monoclinic SnPb4Se5S in C2/m by PET-MAD-S 1.6 (machine-learned potential) => Debye temperature from elastic wave velocities 173.3 K
monoclinic Sc6Sb5Te in C2/m by PBEsol => Debye temperature from elastic wave velocities 301.3 K
orthorhombic NbPtGe in Pnma by PBEsol => Debye temperature from elastic wave velocities 303.6 K
tetragonal Li3Hg2In3S8 in P-4 by PBEsol => Debye temperature from elastic wave velocities 217.0 K
orthorhombic Pt5Ga3 in Pbam by PBEsol => Debye temperature from elastic wave velocities 247.6 K
triclinic MgTaZnSn in P-1 by r2SCAN => Debye temperature from elastic wave velocities 310.8 K
monoclinic Sr5N2Se2 in C2/m by r2SCAN => Debye temperature from elastic wave velocities 257.2 K
Y3Ga2Sn2 in C2/m by PET-OMat-S (machine-learned potential) => Debye temperature from elastic wave velocities 268.7 K
Mg5BeS3Te3 in Cm by PET-OMat-S+D3(BJ) (machine-learned potential) => Debye temperature from elastic wave velocities 248.2 K
orthorhombic RuB2 in Pmmn by HSE06 => Debye temperature from elastic wave velocities 800.2 K; vs observed: Debye temperature = 701 K (orthorhombic, ceramic, calorimetric, heat capacity)
rhombohedral Ga6N5P in R3 by PET-OMat-S+D3(BJ) (machine-learned potential) => Debye temperature from elastic wave velocities 570.3 K
Ba2Co3O5 in Immm by rigid-ion Morse (force field) (remark: doubtful: it relaxed to a cell whose proportions differ from the given one's by over 8%) => Debye temperature from elastic wave velocities 374.3 K